{"compound": "ZrTiSe4", "system": "freestanding sheet, +0.8% biaxial strain in its plane", "method": "PET-OMat-S (machine-learned potential)", "lowest q = 0 optical phonon frequency ν_opt (minus sign if imaginary) [cm-1]": -91.87}
{"compound": "MgZn3O4", "space_group": "P3m1", "method": "r2SCAN+D3(BJ)-ATM", "lowest q = 0 optical phonon frequency ν_opt (minus sign if imaginary) [cm-1]": 73.78, "one-third of the trace of the high-frequency dielectric tensor": 3.830, "mean long-wavelength refractive index": 1.957}
{"compound": "Hf3S5Se", "system": "freestanding sheet", "method": "r²SCAN", "lowest q = 0 optical phonon frequency ν_opt (minus sign if imaginary) [cm-1]": 55.23}
{"compound": "K3Cl2Br", "space_group": "P-3m1", "method": "CHGNet 0.3.0 (machine-learned potential)", "lowest q = 0 optical phonon frequency ν_opt (minus sign if imaginary) [cm-1]": 46.96}
{"compound": "ScB7N8", "space_group": "Cmm2", "method": "PET-OMat-S+D3(BJ) (machine-learned potential)", "lowest q = 0 optical phonon frequency ν_opt (minus sign if imaginary) [cm-1]": -328.5}
{"compound": "lanthanum scandate", "space_group": "P-3m1", "system": "on the lattice of LaYO3", "measured": "LaScO3 (Pnma): refractive index = 2.15 (film, ellipsometry at 400 nm)", "method": "PBEsol", "lowest q = 0 optical phonon frequency ν_opt (minus sign if imaginary) [cm-1]": 26.76, "one-third of the trace of the high-frequency dielectric tensor": 5.050, "mean long-wavelength refractive index": 2.247, "birefringence Δn (ne − no)": -0.055}
{"compound": "indium phosphide", "system": "+2% biaxial strain in the (001) plane", "method": "SCAN", "lowest q = 0 optical phonon frequency ν_opt (minus sign if imaginary) [cm-1]": 267.0}
{"compound": "WSSe", "space_group": "P-3m1", "system": "+2.4% uniaxial strain along [1-100], other dimensions held", "method": "GFN1-xTB (tight binding)", "lowest q = 0 optical phonon frequency ν_opt (minus sign if imaginary) [cm-1]": 20.92}
{"compound": "InGaAlP3", "space_group": "P3m1", "method": "GFN1-xTB (tight binding)", "lowest q = 0 optical phonon frequency ν_opt (minus sign if imaginary) [cm-1]": 50.19}
{"compound": "tantalum tetratelluride", "space_group": "P4/mcc", "system": "-3.6% biaxial strain in the (001) plane", "method": "PBEsol", "remark": "doubtful", "lowest q = 0 optical phonon frequency ν_opt (minus sign if imaginary) [cm-1]": -119.3}
{"compound": "Li2FeO2", "space_group": "P-3m1", "method": "CHGNet 0.3.0 (machine-learned potential)", "lowest q = 0 optical phonon frequency ν_opt (minus sign if imaginary) [cm-1]": 169.2}
{"compound": "Mg3Al4", "space_group": "C2/m", "method": "LDA", "lowest q = 0 optical phonon frequency ν_opt (minus sign if imaginary) [cm-1]": 105.9}
{"compound": "MgHgAl4O8", "space_group": "F-43m", "method": "PBEsol", "lowest q = 0 optical phonon frequency ν_opt (minus sign if imaginary) [cm-1]": 118.5, "one-third of the trace of the high-frequency dielectric tensor": 3.735, "mean long-wavelength refractive index": 1.933, "birefringence Δn (ne − no)": 0.000}
{"compound": "cubic barium disilicide", "space_group": "P4_132", "method": "PET-OMat-S (machine-learned potential)", "lowest q = 0 optical phonon frequency ν_opt (minus sign if imaginary) [cm-1]": 53.27}
{"compound": "tin monoxide", "system": "freestanding sheet, -1.6% biaxial strain in its plane", "method": "PBEsol", "lowest q = 0 optical phonon frequency ν_opt (minus sign if imaginary) [cm-1]": 91.27}
{"compound": "InGa2Sb3", "space_group": "Imm2", "method": "PET-MAD-S 1.6 (machine-learned potential)", "lowest q = 0 optical phonon frequency ν_opt (minus sign if imaginary) [cm-1]": 50.34}
{"compound": "potassium selenide", "space_group": "Fm-3m", "system": "on the lattice of K2S", "method": "LDA", "lowest q = 0 optical phonon frequency ν_opt (minus sign if imaginary) [cm-1]": 146.8, "one-third of the trace of the high-frequency dielectric tensor": 3.474}
{"compound": "Zn8S3Se3Te2", "space_group": "P3m1", "method": "Stillinger-Weber (force field)", "lowest q = 0 optical phonon frequency ν_opt (minus sign if imaginary) [cm-1]": 29.11}
{"compound": "NaCuTaNbO6", "space_group": "R3", "method": "LDA", "lowest q = 0 optical phonon frequency ν_opt (minus sign if imaginary) [cm-1]": 80.47}
{"compound": "GeHfO4", "space_group": "F-43m", "method": "r2SCAN+D3(BJ)-ATM", "lowest q = 0 optical phonon frequency ν_opt (minus sign if imaginary) [cm-1]": -32.37, "one-third of the trace of the high-frequency dielectric tensor": 2.213, "mean long-wavelength refractive index": 1.488, "birefringence Δn (ne − no)": 0.000}
{"compound": "InBNP", "space_group": "P3m1", "method": "PET-OMat-S (machine-learned potential)", "lowest q = 0 optical phonon frequency ν_opt (minus sign if imaginary) [cm-1]": 126.2}
{"compound": "NaLaHf2S6", "space_group": "Amm2", "method": "MACE-MPA-0 (machine-learned potential)", "lowest q = 0 optical phonon frequency ν_opt (minus sign if imaginary) [cm-1]": -60.17}
{"compound": "Nb3Sb", "space_group": "Pm-3n", "system": "-1.2% biaxial strain in the (001) plane", "method": "CHGNet 0.3.0 (machine-learned potential)", "lowest q = 0 optical phonon frequency ν_opt (minus sign if imaginary) [cm-1]": 73.44}
{"compound": "In6PN5", "space_group": "P31m", "method": "GFN1-xTB (tight binding)", "lowest q = 0 optical phonon frequency ν_opt (minus sign if imaginary) [cm-1]": 61.56}
{"compound": "ZrSi5N8", "space_group": "Pm", "method": "PET-OMat-S (machine-learned potential)", "lowest q = 0 optical phonon frequency ν_opt (minus sign if imaginary) [cm-1]": 46.27}
{"compound": "KLiTe", "space_group": "P4/nmm", "method": "SevenNet-l3i5 (machine-learned potential)", "lowest q = 0 optical phonon frequency ν_opt (minus sign if imaginary) [cm-1]": 59.80}
{"compound": "BaLuO2I", "space_group": "Cmcm", "system": "on the lattice of BaBiO2I", "method": "PBEsol", "lowest q = 0 optical phonon frequency ν_opt (minus sign if imaginary) [cm-1]": 29.54}
{"compound": "LiTaNCl", "space_group": "P-6m2", "method": "PET-OMat-S (machine-learned potential)", "lowest q = 0 optical phonon frequency ν_opt (minus sign if imaginary) [cm-1]": 16.41}
{"compound": "Ba2BiNbO6", "space_group": "Amm2", "method": "PBE", "lowest q = 0 optical phonon frequency ν_opt (minus sign if imaginary) [cm-1]": 38.67}
{"compound": "Ta2WCN2", "space_group": "P3m1", "method": "SevenNet-l3i5 (machine-learned potential)", "lowest q = 0 optical phonon frequency ν_opt (minus sign if imaginary) [cm-1]": 95.36}
{"compound": "CaZn6O7", "space_group": "Imm2", "method": "rigid-ion Morse (force field)", "lowest q = 0 optical phonon frequency ν_opt (minus sign if imaginary) [cm-1]": 53.89}
{"compound": "tetragonal cesium superoxide", "system": "-1.2% biaxial strain in the (001) plane", "method": "r²SCAN", "lowest q = 0 optical phonon frequency ν_opt (minus sign if imaginary) [cm-1]": 147.5}